Calculated properties

PET-OMat-S (machine-learned potential) run on ZnGeN2 (zinc germanium nitride) [I-42d] finished: V/N = 11.7 Å³/atom [experimental value: ZnGeN2 (Pna21): volume 11.40 Å³/atom (diffraction)]
rVV10 run on H [P63/mmc] (remark: doubtful: two programs disagree under rVV10) finished: V/N = 10.9 Å³/atom